{"formula": "NbV2O6", "sg": "P21", "xc": "r2SCAN", "shear elastic modulus [GPa]": 104, "Young's modulus E [GPa]": 272}
{"formula": "F₄O₄TeZn₃", "sg": "P2/c, monoclinic", "xc": "DD-r2SCANH with spin-orbit coupling", "calculated energy band gap [eV]": 5.1}
{"formula": "BaPaTaO6", "sg": "Pna21", "xc": "r2SCAN", "net magnetic moment μ [μB per atom]": 0.0}
{"formula": "zirconium nitride Zr₃₂N₄₃", "sg": "C2/m, monoclinic", "xc": "r2SCAN", "E_f [eV/atom]": -1.8}
{"formula": "As₄SeTe₃W₂", "sg": "R3m, rhombohedral", "xc": "HSE06", "calculated minimum direct band gap [eV]": 1.34, "calculated E_g (with SOC) [eV]": 0.78}
{"formula": "ytterbium aluminum tantalum oxide Yb₂AlTaO₆", "sg": "P2₁/c, monoclinic", "xc": "r2SCAN", "ρ_calc [g/cm3]": 9.71, "cohesive energy E_c [eV/atom]": 6.59}
{"formula": "GeInNaSe₄", "sg": "I4̄, tetragonal", "xc": "HSE06", "calculated minimum direct band gap [eV]": 2.69, "calculated E_g (with SOC) [eV]": 2.60}
{"formula": "Ba₇GdKO₃₂Sr₇", "sg": "P1, triclinic", "xc": "r2SCAN", "E_f [eV/atom]": -2.0}
{"formula": "SrLa2Bi3", "sg": "P-3m1", "xc": "r2SCAN+rVV10", "V/N [Å³/atom]": 37}
{"formula": "tantalum ruthenium tin carbide Ta₃RuSn₂C", "sg": "Fd3̄m, cubic", "xc": "PBEsol", "V/N [Å³/atom]": 16}
{"formula": "quartz-type GeO₂", "xc": "r2SCAN+rVV10", "E_f [eV/atom]": -1.8, "experiment": "formation enthalpy -551 kJ/mol (hexagonal, 298 K)"}
{"formula": "AlN", "sg": "Fm-3m", "xc": "r2SCAN", "V/N [Å³/atom]": 8, "experiment": "AlN (P63mc): volume 10.43 Å³/atom (diffraction)"}
{"formula": "S₇Se₄₈", "sg": "C2, monoclinic", "xc": "HSE06", "calculated minimum direct band gap [eV]": 2.70, "calculated E_g (with SOC) [eV]": 2.55, "ρ_calc [g/cm3]": 3.51, "E_hull (compound itself excluded from the hull) [meV per atom]": 4}
{"formula": "CaGaN", "sg": "P4/nmm", "case": "neutral Ga vacancy, Ga-rich", "xc": "r2SCAN", "formation energy E_f [eV]": 2.7}
{"formula": "intermetallic Dy₅Lu₃Ir₂In₂", "sg": "F4̄3m, cubic", "xc": "PBEsol", "ρ_calc [g/cm3]": 10.89, "E_hull (compound itself excluded from the hull) [meV per atom]": 7, "electronic density of states at the Fermi level N(E_F) [per eV per atom]": 0.53}
{"formula": "Co8(TeO4)(SO4)7", "sg": "Cmm2", "xc": "HSE06", "remark": "the magnetic order is undecided", "maximum local magnetic moment [μB]": 2.63, "net magnetization [T]": 0.00, "energy advantage of parallel spin alignment over the best alternative arrangement [meV per magnetic atom]": -6}
{"formula": "Sr3Hf2O7", "sg": "Cmc21", "xc": "r2SCAN", "net magnetic moment μ [μB per atom]": 0.0}
{"formula": "O₂Sc₂Te", "sg": "P2₁/m, monoclinic", "xc": "r2SCAN+rVV10", "net magnetic moment μ [μB per atom]": 0.0}
{"formula": "Ca₄SbTe₄Y", "sg": "I4/m, tetragonal", "xc": "r2SCAN+rVV10", "E_f [eV/atom]": -1.8}
{"formula": "CaSn2Bi2", "sg": "R-3m", "xc": "r2SCAN", "calculated energy band gap [eV]": 0.0}
{"formula": "intermetallic Ti₄Co₉Al₃", "sg": "P4/mmm, tetragonal", "xc": "r2SCAN", "remark": "the magnetic order is undecided", "net magnetic moment μ [μB per atom]": 0.6}
{"formula": "calcite-type InBO3", "sg": "R-3c", "xc": "HSE06", "net magnetic moment μ [μB per atom]": 0.0}
{"formula": "AgInSe₄Si", "sg": "I4̄, tetragonal", "case": "Al atom occupying a Si lattice site", "xc": "the study of a defect (r2SCAN, along one configuration coordinate)", "defect luminescence FWHM at 300 K [eV]": 0.27, "defect Huang-Rhys factor S": 8.6}
{"formula": "O₃SbTl", "sg": "R3̄, rhombohedral", "xc": "HSE06", "calculated minimum direct band gap [eV]": 3.39, "calculated E_g (with SOC) [eV]": 3.21}